{"compound": "Ti3Pt3Ge2Si", "space_group": "No. 21", "method": "LDA", "remark": "doubtful: it includes the strain energy of another functional's geometry", "energy of formation [eV/atom]": -0.92}
{"compound": "GeZr3O8", "space_group": "No. 115", "method": "PBEsol", "remark": "doubtful: it includes the strain energy of another functional's geometry", "energy of formation [eV/atom]": -2.95}
{"compound": "ScTe", "space_group": "Fm-3m", "method": "PET-OMat-S (machine-learned potential)", "volume [Å³/atom]": 25.6, "experiment": "ScTe (P63/mmc): volume = 24.71 Å³/atom (293 K, diffraction)"}
{"compound": "Ca2OsH6", "space_group": "No. 225", "system": "ε_biax = +2% in the (110) plane, all other strains zero", "method": "PBE", "energy relative to the unstrained cell [meV/atom]": 3.671, "mean in-plane stress, positive in tension [GPa]": 2.657}
{"compound": "InScAl2S6", "space_group": "Cm", "method": "r2SCAN", "density [g/cm³]": 3.227, "mean distance to the nearest neighbour [Å]": 2.362, "lattice constant a [Å]": 15.68, "lattice constant b [Å]": 3.753, "lattice constant c [Å]": 7.247, "β of the conventional cell [°]": 101.4}
{"compound": "Pb4ZnSnTe6", "space_group": "No. 164", "method": "PBE", "remark": "without LO-TO splitting", "top optical phonon [cm-1]": 125}
{"compound": "LiRuCd2", "space_group": "Fm-3m", "system": "on the lattice of LiRuGa2", "method": "PBE", "density of states within about 0.2 eV of the Fermi level [states/eV per atom]": 0.431, "mean Fermi velocity [10⁵ m/s]": 5.576}
{"compound": "WMoSe4", "space_group": "P-6m2", "system": "-0.8% biaxial strain in the (0001) plane", "method": "LDA", "hole mass (harmonic mean over directions) [m_e]": 0.950, "energy relative to the unstrained cell [meV/atom]": 2.112, "mean in-plane stress, positive in tension [GPa]": -1.992}
{"compound": "ordered In0.5Ga0.5P0.5Sb0.5", "space_group": "No. 160", "system": "uniaxial strain ε = -2.4% along [0001]", "method": "PBE", "density of states within about 0.2 eV of the Fermi level [states/eV per atom]": 0.139}
{"compound": "Ti3WSi8", "space_group": "No. 38", "method": "r2SCAN", "volume [Å³/atom]": 14.1}
{"compound": "TiIn", "space_group": "No. 187", "method": "r2SCAN", "net moment [μB/atom]": 0.60}
{"compound": "Cu3Au-type PdCu3", "system": "initial symmetry P4/mmm, configuration 2", "method": "r2SCAN", "remark": "doubtful: it includes the strain energy of another functional's geometry", "energy of formation [eV/atom]": -0.10}
{"compound": "ZrSiS", "space_group": "P4/nmm", "system": "+1.6% biaxial strain in the (110) plane", "method": "PET-MAD-S 1.6 (machine-learned potential)", "volume [Å³/atom]": 17.5, "experiment": "unstrained ZrSiS (P4/nmm): volume = 16.95 Å³/atom (diffraction)"}
{"compound": "NbC", "space_group": "No. 194", "system": "at a pressure of 10 GPa", "method": "PBE", "density of states within about 0.2 eV of the Fermi level [states/eV per atom]": 0.509}
{"compound": "1T-TiSe2", "space_group": "P-3m1", "system": "at 0.5 GPa", "method": "PBE+D3(BJ)", "volume [Å³/atom]": 20.3, "experiment": "TiSe2 (P-3m1) at ambient pressure: volume = 21.60 Å³/atom (diffraction)"}
{"compound": "LiAuS2", "space_group": "No. 2", "system": "64% unlike-species pairs, P-1 ordering", "method": "PBE", "energy of formation [eV/atom]": -0.44}
{"compound": "AuAg9In2", "space_group": "No. 65", "system": "at a pressure of 3 GPa", "method": "PBE", "density of states within about 0.4 eV of the Fermi level [states/eV per atom]": 0.292}
{"compound": "HfSSe", "space_group": "No. 156", "system": "-1.5% biaxial strain parallel to (0001)", "method": "r²SCAN+D3(BJ)", "hole mass (harmonic mean over directions) [m_e]": 0.271, "energy relative to the unstrained cell [meV/atom]": 5.917, "mean in-plane stress, positive in tension [GPa]": -2.639}
{"compound": "β-Mo2N", "system": "-0.5% biaxial strain parallel to (001)", "method": "PBEsol", "density of states within about 0.2 eV of the Fermi level [states/eV per atom]": 0.671, "energy relative to the unstrained cell [meV/atom]": 1.095, "mean in-plane stress, positive in tension [GPa]": -2.915}
{"compound": "Ta3Mo3N4", "space_group": "P4mm", "system": "+1% uniaxial strain along [110]", "method": "r2SCAN", "remark": "without LO-TO splitting", "top optical phonon [cm-1]": 617}
{"compound": "CsCl-type MgPd", "space_group": "Pm-3m", "system": "+3% uniaxial strain along [001], other dimensions held", "method": "PBEsol", "remark": "doubtful", "mean Fermi velocity [10⁵ m/s]": 6.227, "energy relative to the unstrained cell [meV/atom]": 2.954}
{"compound": "AlB3N4", "space_group": "No. 187", "system": "at a pressure of 0.5 GPa", "method": "PBEsol+D3", "calculated band gap [eV]": 2.23}
{"compound": "Cd6HgTe7", "space_group": "No. 160", "method": "Stillinger-Weber (force field)", "remark": "without LO-TO splitting", "top optical phonon [cm-1]": 203}
{"compound": "AuBiBr4", "space_group": "No. 65", "method": "PBE+D3(BJ)", "density [g/cm³]": 6.127, "mean distance to the nearest neighbour [Å]": 2.816, "lattice constant a [Å]": 9.328, "lattice constant b [Å]": 10.18, "lattice constant c [Å]": 4.142, "mean distance from the Br site to its first shell of neighbours [Å]": 2.832}